SOGGA gives LaCoSi (P4/nmm) (on the lattice of YCoSi) a density of states within about 0.2 eV of the Fermi level of 0.637 states/eV per atom. DFT-LDA predicts that Au1 Ga1 Mn1 (P6₃/mmc, #194) has a density of states within about 0.2 eV of the Fermi level of 0.663 states/eV per atom, a spin polarisation near the Fermi level of -38.90 % and a largest spin moment on one atom of 3.211 μB. HSE gives Ag2 Ba1 In1 Sn1 (I-4m2, #119) a density of states within about 0.2 eV of the Fermi level of 0.485 states/eV per atom. DFT-LDA gives HfZr2Pd (P4/mmm) a density of states within about 0.2 eV of the Fermi level of 0.783 states/eV per atom. HSE gives ordered Sn₀.₂₅Ge₀.₆₂₅Si₀.₁₂₅ (R3m, #160) a density of states within about 0.2 eV of the Fermi level of 0.073 states/eV per atom. v2-sregTM gives Ni2 Sc1 Ti1 (P4/mmm, #123) a density of states within about 0.2 eV of the Fermi level of 0.933 states/eV per atom and a mean Fermi velocity of 3.355 10⁵ m/s. r²SCAN gives ordered Hf₀.₅Zr₀.₅Rh₃ (P4/mmm, #123) a density of states within about 0.2 eV of the Fermi level of 0.783 states/eV per atom. vdW-DF-cx gives N5 Nb4 V1 (Amm2, #38) a density of states within about 0.2 eV of the Fermi level of 0.144 states/eV per atom. GGA-PBEsol predicts that Cu4 Ti3 (I4/mmm, #139) has a density of states within about 0.2 eV of the Fermi level of 0.536 states/eV per atom, a spin polarisation near the Fermi level of 3.19 % and a largest spin moment on one atom of 0.251 μB. Experimentally, it has an ordered moment of 0.17 μB (single crystal, for Ti, 5 K, single-crystal neutron diffraction). GGA-PBEsol gives Ir1 Pt1 Rh1 Ti1 (Pmmm, #47) (under uniaxial strain of -3% in the [100] direction) a density of states within about 0.2 eV of the Fermi level of 0.457 states/eV per atom, a mean Fermi velocity of 5.592 10⁵ m/s, an energy relative to the unstrained cell of 12.74 meV/atom and a uniaxial stress, positive in tension of -9.636 GPa. GGA-PBEsol gives C2 Lu4 Sb1 Sn1 (P-6m2, #187) (in the Sc₄SnC₂Sb lattice) a density of states within about 0.2 eV of the Fermi level of 0.319 states/eV per atom. r2SCAN-L predicts that half-Heusler MgPtSb (under biaxial strain of +0.5% in the (110) plane) has a density of states within about 0.2 eV of the Fermi level of 0.423 states/eV per atom, a mean Fermi velocity of 7.803 10⁵ m/s, an energy relative to the unstrained cell of 0.410 meV/atom and a mean in-plane stress, positive in tension of 0.667 GPa. vdW-DF3-opt2 predicts that Ta3 W2 (R-3m, #166) has a density of states within about 0.2 eV of the Fermi level of 0.842 states/eV per atom. r2SCAN+SOC gives Mn1 Ni1 Y1 Zn1 (R3m, #160) a density of states within about 0.2 eV of the Fermi level of 0.527 states/eV per atom, a largest spin moment on one atom of 3.780 μB and a largest orbital moment on one atom, in size of 0.019 μB. MS1 predicts that Ge2 Si2 Ti3 W1 (Pmmm, #47) has a density of states within about 0.2 eV of the Fermi level of 0.480 states/eV per atom. HSE gives Hf1 N4 V1 Zr2 (P2/m, #10) a density of states within about 0.2 eV of the Fermi level of 0.173 states/eV per atom, a spin polarisation near the Fermi level of -37.42 % and a largest spin moment on one atom of 2.036 μB.